First-principles data

When C10H8I2N2Pt (C2/c) (at 1 GPa) is calculated with rVV10, the V/N is 12 Å^3/atom. Experimentally, C10H8I2N2Pt (C2/c) at ambient pressure has a volume of 13.24 Å³/atom (295 K, diffraction).
When Sr2UPbO6 (Fm-3m) is calculated with GGA-PBEsol, the lowest zone-centre optic mode frequency (negative when imaginary) is -220.1 cm-1.
We ran LDA on LiIrPb2O6 (R3, No. 146) and found that its density of states N(E) averaged over approximately EF ± 0.2 eV is 0.403 states/eV per atom.
When SnGeAs4Te8 (C2/m, No. 12) is calculated with HSE, the theoretical minimum direct energy gap is 0.449 eV.